Computed values

When Ni3Sn3Sb (Cm) is calculated with r2SCAN meta-GGA (remark: doubtful: it includes the strain energy of another functional's geometry), the ΔHf is -0.18 eV atom⁻¹.

We ran DFT-LDA on PdS2 (P63/mmc) and found that its ΔHf is -0.05 eV atom⁻¹. When PdS2 (Pbca) is measured, the formation enthalpy is -81 kJ/mol, or -0.28 eV/atom (298 K, thermochemical tables).

We ran PBE+D3(BJ) on orthorhombic GaIn3N3Sb (No. 25) (remark: doubtful: it includes the strain energy of another functional's geometry) and found that its ΔHf is 0.10 eV atom⁻¹.

When C15 Ir2Ca (No. 227) is calculated with rSCAN (remark: doubtful: it includes the strain energy of another functional's geometry), the ΔHf is -0.48 eV atom⁻¹.

We ran r2SCAN meta-GGA on monoclinic Nb4TaZrN6 (No. 12) and found that its ΔHf is -1.28 eV atom⁻¹.

When AuCuSn2 (Pmma) is calculated with RPBE, the ΔHf is -0.07 eV atom⁻¹.

When hexagonal ThSi (No. 194) (starting from the NiAs-type structure) is calculated with r2SCAN meta-GGA, the ΔHf is -0.42 eV atom⁻¹. As measured, ThSi (Pnma) has a formation enthalpy of -126 kJ/mol, or -0.653 eV/atom (298 K).

We ran DFT (PBE) on V3InO6 (R3) and found that its ΔHf is -1.90 eV atom⁻¹.